Relaxed structures from a DFT study of interstitial Mn in Si2ON2 (Cmc21)

They can include metastable forms and reference structures, such as a clean host or a free molecule. Learned potentials proposed many of the starting structures, and made any amorphous part.

A periodic cell (MnN32O16Si32, charge -2, net moment 3 μB), relaxed in DD-RSH-CAM:
81
Lattice="8.8846 -5.5009 0 -8.8846 -5.5009 0 0 -5.5009 -9.712" pbc="T T T"
O -4.471 -12.673 -9.54
O 4.469 -12.71 -9.523
O 0.011 -9.992 -9.517
N -2.493 -14.431 -8.982
N -6.963 -11.679 -8.973
N -2.006 -11.69 -8.962
N 6.947 -11.681 -9.01
N -2.413 -8.924 -8.965
N 2.452 -14.434 -8.928
N 2.025 -11.687 -8.937
N 2.437 -8.921 -8.944
Si -1.588 -11.837 -7.311
Si 1.605 -11.83 -7.289
Si -5.964 -9.109 -7.263
Si 5.985 -9.113 -7.305
Si -2.819 -9.047 -7.303
Si 2.822 -9.021 -7.275
Si -1.502 -6.34 -7.324
Si 1.397 -6.249 -7.293
O 0.008 -12.197 -7.156
O -4.387 -9.362 -7.124
O 4.404 -9.347 -7.09
O -0.045 -7.042 -7.148
Mn -8.835 -9.381 -6.856
N -2.477 -13.095 -6.561
N -1.929 -10.327 -6.551
N 6.971 -10.32 -6.61
N -2.513 -7.539 -6.559
N 2.487 -13.088 -6.528
N -6.849 -10.315 -6.468
N 1.946 -10.324 -6.53
N 2.439 -7.525 -6.542
Si -1.578 -10.183 -4.874
Si 1.581 -10.182 -4.856
Si 6.034 -7.492 -4.875
Si -2.843 -7.376 -4.882
Si 2.846 -7.393 -4.882
Si -6.028 -7.479 -4.842
Si -1.121 -4.595 -4.752
O 4.45 -7.216 -4.678
Si 1.225 -4.677 -4.735
O 0 -9.945 -4.645
O -4.443 -7.193 -4.649
N -1.998 -11.68 -4.132
N 1.993 -11.676 -4.101
N -6.5 -8.935 -4.094
N -2.46 -8.914 -4.136
N 2.461 -8.92 -4.111
N 6.499 -8.944 -4.114
N -1.901 -6.167 -4.132
N 1.95 -6.191 -4.078
O 0.03 -4.552 -3.501
Si 2.884 -9.067 -2.452
Si -2.896 -9.048 -2.481
Si -1.517 -6.313 -2.473
Si 7.287 -6.321 -2.469
Si -2.829 -3.596 -2.482
Si 2.817 -3.586 -2.459
Si -7.306 -6.318 -2.44
Si 1.541 -6.328 -2.432
O -0.011 -12.018 -2.254
O -4.472 -9.296 -2.288
O 4.464 -9.327 -2.278
O 0.005 -6.729 -2.085
N -2.057 -10.34 -1.712
N 2.027 -10.34 -1.67
N -6.47 -7.598 -1.662
N -2.478 -7.569 -1.704
N 2.476 -7.591 -1.663
N 6.442 -7.598 -1.693
N -2.013 -4.862 -1.655
N 2.039 -4.872 -1.629
Si 7.285 -4.676 -0.065
O -0.027 -9.796 -0.015
Si 2.885 -7.454 -0.011
Si -2.893 -7.436 -0.047
Si -7.332 -4.682 -0.013
Si -1.572 -4.707 -0.024
Si 1.598 -4.704 -0.001
Si -2.831 -1.943 -0.035
Si 2.824 -1.927 -0.005

A periodic cell (MnN32O16Si32, charge -3, net moment 2 μB), relaxed in DD-RSH-CAM:
81
Lattice="8.8846 -5.5009 0 -8.8846 -5.5009 0 0 -5.5009 -9.712" pbc="T T T"
Si -2.87 -12.895 -9.706
Si 2.875 -12.895 -9.706
Si -2.823 -7.508 -9.703
Si 2.828 -7.507 -9.703
O 0.002 -15.445 -9.561
O -4.472 -12.729 -9.524
O 4.477 -12.733 -9.521
Mn 0.003 -12.104 -9.057
N -2.457 -14.431 -8.964
N 2.46 -14.43 -8.964
N -6.895 -11.692 -8.953
N -1.982 -11.659 -8.984
N 1.988 -11.657 -8.985
N 6.899 -11.692 -8.954
N -2.39 -8.984 -8.963
N 2.397 -8.984 -8.964
Si -2.815 -9.159 -7.326
Si 2.82 -9.158 -7.326
Si -6.015 -9.054 -7.297
Si 6.02 -9.054 -7.296
Si -1.587 -6.351 -7.296
Si 1.591 -6.351 -7.295
Si -1.221 -11.909 -7.177
Si 1.226 -11.909 -7.177
O -4.427 -9.329 -7.126
O 4.432 -9.326 -7.124
O 0.002 -6.564 -7.096
N -2.403 -13.107 -6.519
N 2.409 -13.107 -6.519
N -6.865 -10.361 -6.535
N -1.939 -10.37 -6.513
N 1.944 -10.37 -6.513
N 6.87 -10.362 -6.534
N -2.438 -7.63 -6.538
N 2.442 -7.63 -6.537
O 0.002 -11.966 -5.968
Si -1.529 -10.226 -4.869
Si 1.534 -10.226 -4.869
Si -6.044 -7.452 -4.886
Si -2.868 -7.485 -4.885
Si 2.873 -7.485 -4.885
Si 6.049 -7.452 -4.886
Si -1.588 -4.714 -4.878
Si 1.593 -4.714 -4.878
O -4.45 -7.23 -4.703
O 4.455 -7.23 -4.704
O 0.003 -4.501 -4.703
O 0.003 -9.819 -4.503
N -2.03 -11.679 -4.062
N 2.035 -11.68 -4.062
N -2.467 -8.962 -4.101
N 2.472 -8.962 -4.102
N -6.445 -8.943 -4.101
N 6.451 -8.943 -4.1
N -2.012 -6.205 -4.116
N 2.017 -6.205 -4.116
Si -2.888 -9.086 -2.444
Si 2.893 -9.086 -2.445
O 0.002 -6.726 -2.353
Si -7.293 -6.331 -2.428
Si -1.574 -6.346 -2.449
Si 1.579 -6.346 -2.449
Si 7.297 -6.331 -2.428
Si -2.815 -3.607 -2.431
Si 2.82 -3.606 -2.431
O 0.002 -12.028 -2.263
O -4.47 -9.35 -2.256
O 4.475 -9.351 -2.255
N -2.015 -10.345 -1.657
N 2.019 -10.345 -1.658
N -6.436 -7.604 -1.667
N -2.48 -7.597 -1.678
N 2.485 -7.597 -1.677
N 6.441 -7.604 -1.667
N -1.911 -4.849 -1.716
N 1.916 -4.849 -1.717
O 0.004 -3.482 -0.295
Si -1.22 -4.622 -0.066
Si 1.226 -4.622 -0.066
Si -7.288 -4.697 -0.005
Si 7.292 -4.697 -0.005

A periodic cell (MnN32O16Si32, charge -3, net moment 4 μB), relaxed in DD-RSH-CAM:
81
Lattice="8.8846 -5.5009 0 -8.8846 -5.5009 0 0 -5.5009 -9.712" pbc="T T T"
Si -2.905 -12.901 -9.692
Si 2.91 -12.901 -9.692
Si -2.792 -7.516 -9.701
Si 2.797 -7.515 -9.701
O 0.002 -15.392 -9.574
O -4.502 -12.739 -9.52
O 4.507 -12.743 -9.515
Mn 0.003 -12.397 -9.349
N -2.471 -14.44 -8.964
N 2.474 -14.439 -8.964
N -6.922 -11.694 -8.954
N -1.988 -11.693 -8.959
N 1.994 -11.69 -8.961
N 6.927 -11.695 -8.954
N 2.386 -8.989 -8.95
N -2.378 -8.99 -8.95
Si -2.824 -9.148 -7.319
Si 2.829 -9.147 -7.319
Si -6.024 -9.042 -7.288
Si 6.029 -9.043 -7.288
Si -1.583 -6.346 -7.288
Si 1.587 -6.346 -7.288
Si -1.197 -11.858 -7.212
Si 1.201 -11.858 -7.212
O -4.435 -9.318 -7.113
O 4.439 -9.317 -7.11
O 0.002 -6.569 -7.074
N -2.376 -13.095 -6.528
N 2.382 -13.094 -6.529
N -6.873 -10.354 -6.532
N -1.946 -10.356 -6.51
N 1.95 -10.356 -6.511
N 6.878 -10.355 -6.532
N -2.449 -7.617 -6.537
N 2.453 -7.617 -6.536
O 0.002 -11.955 -5.983
Si -1.531 -10.217 -4.869
Si 1.536 -10.217 -4.869
Si -2.883 -7.48 -4.885
Si 2.888 -7.48 -4.885
Si -6.062 -7.447 -4.895
Si 6.067 -7.447 -4.894
Si -1.588 -4.714 -4.872
Si 1.593 -4.714 -4.873
O -4.464 -7.222 -4.709
O 4.47 -7.222 -4.709
O 0.003 -4.513 -4.687
O 0.003 -9.808 -4.508
N -2.022 -11.672 -4.062
N 2.027 -11.673 -4.063
N -2.478 -8.957 -4.097
N 2.483 -8.957 -4.097
N -6.453 -8.938 -4.098
N 6.458 -8.939 -4.097
N -2.022 -6.204 -4.11
N 2.027 -6.204 -4.11
Si -2.899 -9.084 -2.44
Si 2.904 -9.084 -2.44
O 0.002 -6.747 -2.351
Si -7.295 -6.328 -2.429
Si -1.583 -6.343 -2.445
Si 1.588 -6.342 -2.446
Si 7.299 -6.328 -2.428
Si -2.802 -3.609 -2.423
Si 2.807 -3.609 -2.424
O 0.002 -12.015 -2.252
O -4.48 -9.35 -2.247
O 4.485 -9.35 -2.246
N -2.019 -10.343 -1.658
N 2.023 -10.342 -1.658
N -6.447 -7.604 -1.666
N -2.488 -7.595 -1.665
N 2.493 -7.594 -1.665
N 6.452 -7.604 -1.666
N -1.904 -4.855 -1.696
N 1.91 -4.854 -1.698
O 0.004 -3.456 -0.322
Si -7.286 -4.695 -0.007
Si 7.29 -4.695 -0.007
Si -1.184 -4.625 -0.03
Si 1.191 -4.625 -0.031

A periodic cell (MnN32O16Si32, charge -4, net moment 1 μB), relaxed in DD-RSH-CAM with forces of up to 0.19 eV/Å left:
81
Lattice="8.8846 -5.5009 0 -8.8846 -5.5009 0 0 -5.5009 -9.712" pbc="T T T"
O 0.002 -15.293 -9.645
O -4.477 -12.666 -9.546
O 4.48 -12.667 -9.547
O 0.001 -10.005 -9.543
N -2.487 -14.417 -8.962
N 2.49 -14.416 -8.963
N -6.966 -11.666 -8.989
N 6.968 -11.666 -8.989
N -2.432 -8.91 -8.957
N 2.435 -8.909 -8.958
N -2.02 -11.67 -8.944
N 2.023 -11.67 -8.944
O 0 -7.545 -7.628
Si -1.593 -11.821 -7.29
Si 1.597 -11.821 -7.29
Si -5.992 -9.112 -7.272
Si 5.995 -9.112 -7.271
Si -2.798 -8.997 -7.279
Si 2.8 -8.997 -7.279
Si -1.204 -6.382 -7.308
Si 1.205 -6.382 -7.31
O 0.002 -12.073 -7.142
O -4.381 -9.246 -7.123
O 4.383 -9.243 -7.119
Mn 0.001 -4.593 -6.662
N -2.47 -13.07 -6.538
N 2.475 -13.069 -6.538
N -6.781 -10.36 -6.527
N 6.781 -10.362 -6.526
N -1.973 -10.322 -6.527
N 1.975 -10.323 -6.528
N -2.375 -7.543 -6.518
N 2.377 -7.543 -6.519
Si -1.588 -10.166 -4.866
Si 1.591 -10.165 -4.867
Si -6.031 -7.474 -4.866
Si 6.033 -7.474 -4.867
Si -2.83 -7.365 -4.896
Si 2.833 -7.363 -4.897
Si -1.22 -4.668 -4.819
Si 1.222 -4.666 -4.817
O 0.002 -9.948 -4.657
O -4.442 -7.203 -4.688
O 4.445 -7.199 -4.69
N -2.008 -11.657 -4.104
N 2.012 -11.656 -4.104
N -6.507 -8.915 -4.096
N -2.45 -8.898 -4.107
N 2.454 -8.897 -4.109
N 6.508 -8.916 -4.097
N -1.971 -6.161 -4.075
N 1.972 -6.162 -4.075
O 0 -4.614 -3.57
Si -2.879 -9.029 -2.454
Si 2.882 -9.029 -2.455
Si -1.526 -6.286 -2.45
Si 1.527 -6.285 -2.451
Si -2.818 -3.564 -2.473
Si 2.82 -3.563 -2.473
Si -7.29 -6.293 -2.444
Si 7.294 -6.293 -2.443
O 0.002 -12.001 -2.27
O -4.464 -9.286 -2.277
O 4.467 -9.286 -2.277
O 0.001 -6.715 -2.073
N -2.021 -10.306 -1.68
N 2.023 -10.306 -1.681
N -6.45 -7.572 -1.674
N -2.474 -7.551 -1.672
N 2.477 -7.551 -1.673
N 6.454 -7.573 -1.674
N -2.026 -4.838 -1.634
N 2.028 -4.838 -1.635
Si -2.894 -7.432 -0.015
Si 2.897 -7.431 -0.017
Si -7.303 -4.673 -0.003
Si -1.588 -4.684 -0.002
Si 1.591 -4.684 -0.002
Si 7.307 -4.674 -0.002
Si -2.805 -1.902 -0.001
Si 2.809 -1.901 -0.001

A periodic cell (MnN32O16Si32, charge -4, net moment 3 μB), relaxed in DD-RSH-CAM with forces of up to 0.17 eV/Å left:
81
Lattice="8.8846 -5.5009 0 -8.8846 -5.5009 0 0 -5.5009 -9.712" pbc="T T T"
O 0.002 -15.25 -9.699
Si -1.588 -10.2 -9.711
Si 1.592 -10.2 -9.71
Si -2.794 -7.404 -9.708
Si 2.796 -7.403 -9.707
O -4.486 -12.666 -9.539
O 4.489 -12.667 -9.54
O 0.002 -10.03 -9.536
N -2.504 -14.431 -8.976
N 2.507 -14.431 -8.976
N -6.989 -11.66 -9.012
N 6.991 -11.66 -9.013
N -2.408 -8.91 -8.956
N 2.412 -8.91 -8.956
N -2.027 -11.685 -8.94
N 2.031 -11.685 -8.94
O 0 -7.476 -7.589
Si -1.6 -11.853 -7.29
Si 1.604 -11.853 -7.289
Si -5.949 -9.158 -7.294
Si 5.951 -9.158 -7.293
Si -2.759 -8.996 -7.278
Si 2.761 -8.995 -7.277
Si -1.207 -6.318 -7.316
Si 1.207 -6.318 -7.315
O 0.002 -12.157 -7.158
O -4.343 -9.24 -7.129
O 4.345 -9.235 -7.124
N -6.728 -10.428 -6.578
N 6.729 -10.43 -6.579
Mn 0.002 -4.12 -6.642
N -2.475 -13.115 -6.544
N 2.479 -13.114 -6.543
N -1.947 -10.343 -6.532
N 1.95 -10.343 -6.532
N -2.339 -7.547 -6.517
N 2.339 -7.547 -6.516
Si -1.586 -10.182 -4.863
Si 1.589 -10.182 -4.863
Si -6.005 -7.488 -4.871
Si 6.008 -7.488 -4.872
Si -2.809 -7.359 -4.903
Si 2.812 -7.358 -4.903
Si -1.232 -4.611 -4.762
Si 1.235 -4.611 -4.761
O -4.421 -7.182 -4.708
O 4.424 -7.179 -4.71
O 0.002 -9.964 -4.639
N -2.014 -11.678 -4.113
N 2.017 -11.678 -4.112
N -6.425 -8.931 -4.074
N -2.451 -8.905 -4.112
N 2.455 -8.905 -4.113
N 6.426 -8.931 -4.074
N -1.946 -6.157 -4.075
N 1.948 -6.158 -4.074
O 0.001 -4.578 -3.522
Si -2.864 -9.035 -2.454
Si 2.866 -9.035 -2.454
Si -7.293 -6.312 -2.454
Si 7.296 -6.312 -2.454
Si -1.525 -6.284 -2.444
Si 1.527 -6.284 -2.444
Si -2.853 -3.569 -2.444
Si 2.855 -3.569 -2.444
O 0.001 -12.034 -2.282
O -4.438 -9.298 -2.224
O 4.441 -9.298 -2.223
O 0.001 -6.706 -2.059
N -2.002 -10.317 -1.702
N 2.004 -10.317 -1.702
N -6.444 -7.577 -1.67
N -2.468 -7.554 -1.675
N 2.471 -7.554 -1.674
N 6.446 -7.577 -1.671
N -2.037 -4.842 -1.626
N 2.04 -4.842 -1.626
Si -2.906 -7.439 -0.021
Si 2.908 -7.439 -0.021
Si -7.312 -4.667 -0.027
Si 7.315 -4.667 -0.027
